Calculated properties

Q: What does r2SCAN+rVV10 give for K3TaS4 (space group R3m)?
A: The E_form is -1.46 eV atom⁻¹.

Q: What does Boltzmann equation in PET-MAD, on a structure that the potential relaxed and DFT didn't give for LiTaSe2 (space group R3m) (temperature: 300)?
A: The mean LTC at 300 K (phonon Boltzmann equation, machine-learned force field) is 5.38 W/m·K, the phonon thermal conductivity in the direction of highest conductivity at 300 K from Boltzmann transport calculations with an ML potential is 6.99 W/m·K, the lattice thermal conductivity along the least conductive direction at 300 K (BTE, machine-learned potential) is 2.17 W/m·K, the max-to-min anisotropy ratio of the phonon thermal conductivity at 300 K from BTE calculations with a machine-learned force field is 3.22, the isotopically pure mean κ_L at 300 K (MLIP, BTE) is 5.51 W/m·K and the MLIP-BTE average phonon linewidth normalized by frequency at 300 K is 2.57 %.

Q: What does an index that was given by hand give for SiB4As3 (space group P-43m) (gap: HSE06) (remark: with an index that was given by hand)?
A: The reticle-induced offset in best focus between two pitches is 13.5 nm, the absorber thickness for OD = 3 at λ = 193 nm is 30 nm, the image contrast of the mask's dense lines is 90.1 %, the n (film, λ = 193 nm) is 1.02 and the optical constant k of the film at 193 nm is 3.61.

Q: What does r2SCAN+rVV10 give for Cs2Sb (space group Pnma)?
A: The atomic volume is 47.2 Å^3/atom.
As measured, Cs2Sb (Pnma) has a volume of 46.27 Å³/atom (diffraction).

Task: estimate the r2SCAN+U result for Ba2CuMoO6 (space group Cmc21) (remark: the magnetic order is undecided).
Answer: total magnetic moment per atom 0.10 Bohr magnetons per atom

Task: estimate the DFT-r2SCAN result for KNbMo2Si6N12 (space group P63/mcm).
Answer: κ_L along a at 300 K (BTE, r2SCAN) 79.26 W/m·K, κ_lat,b (300 K, BTE, r2SCAN) 79.26 W/m·K, phonon thermal conductivity along the c axis at 300 K from r2SCAN Boltzmann transport calculations 0.95 W/m·K, phonon MFP at 50% of cumulative κ_L at 300 K from the Boltzmann transport equation with r2SCAN 82.4 nm, isotope-pure κ_ph at T = 300 K, averaged over directions (BTE, r2SCAN) 61.18 W/m·K and 4ph scattering rate Γ_4ph normalised by the total rate for heat-carrying modes at 300 K (BTE with r2SCAN force constants) 4.8 %

Task: estimate the DFT-r2SCAN result for ScNb2N3 (space group R-3m).
Answer: total magnetic moment per atom 0.00 Bohr magnetons per atom

Q: What does a learned potential, quasi-harmonic to first order, on a structure that the potential relaxed and DFT didn't give for YCoC (space group P42/mmc)?
A: The orientationally averaged coefficient of linear thermal expansion α at 300 K from a machine-learned interatomic potential is 5.0 ppm/K, the average coefficient of linear thermal expansion between 300 and 1000 K from a machine-learned interatomic potential is 6.0 ppm/K, the Grüneisen γ (300 K, ML potential) is 0.94, the (∂P/∂T)_V at 300 K from a machine-learned interatomic potential is 2.06 MPa/K, the a-axis CTE at 300 K (MLIP) is 2.1 ppm/K and the b-axis CTE at 300 K (ML potential) is 2.1 ppm/K.

Q: What does r2SCAN+U give for Ca2CuO3 (space group Immm)?
A: The D_calc is 4.27 g/cc and the decomposition energy ΔE_d (compound minus competing phases) is -4 meV per atom.
When it is measured, the density is 4.28 g/cm³ (single crystal, directly measured density).

Q: What does r2SCAN+rVV10 give for Ca3Ge2Cl12 (space group C2/m)?
A: The atomic volume is 29.2 Å^3/atom.

Task: estimate the DFT-r2SCAN result for Ag2PdO3 (space group R3c) (temperature: 300).
Answer: phonon thermal conductivity along the c axis at 300 K from r2SCAN Boltzmann transport calculations 2.80 W/m·K

Task: estimate the r2SCAN+rVV10 result for CdBe4Te5 (space group P-4m2) (temperature: 300).
Answer: phonon thermal conductivity along the c axis at 300 K from r2SCAN Boltzmann transport calculations 3.88 W/m·K

Task: estimate the r2SCAN+U result for Sr2CrVO6 (space group Fm-3m).
Answer: E_form -2.87 eV atom⁻¹

Task: estimate the r2SCAN+rVV10 result for Na3Se4 (space group P-6m2) (remark: the magnetic order is undecided).
Answer: max. atomic moment 0.20 μ_B, magnetisation μ_0M 0.00 T, absolute value of the spin polarization at E_F 0.00 % and magnetic energy difference ΔE = E_other − E_FM (lowest-energy other order) -4 meV per magnetic atom

Q: What does DFT-r2SCAN give for ScMgRhSn (space group F-43m)?
A: The bulk modulus is 113 GPa.

Task: estimate the r2SCANh result for CsGeBi (space group C2221).
Answer: atomic volume 40.6 Å^3/atom